Computed values

langasite-type Ca₃Ga₃Si₂TaO₁₄ by SevenNet-0 (machine-learned potential) → volume 12.8 Å3/atom [expt.: volume = 12.35 Å³/atom (diffraction)]
Ge₃C [P3̄m1], lattice fixed to that of Si₃C by DFT-r2SCAN → lowest optical phonon frequency at Γ (imaginary shown as negative) 21.25 cm^-1
Ga₃P₂As [P6₃mc] by RS-DDH → calculated direct gap E_g,dir 1.691 eV
NiAg₅ [Cmmm] by LDA (VWN) → electronic density of states near the Fermi level (within about 0.2 eV) 0.396 states/eV per atom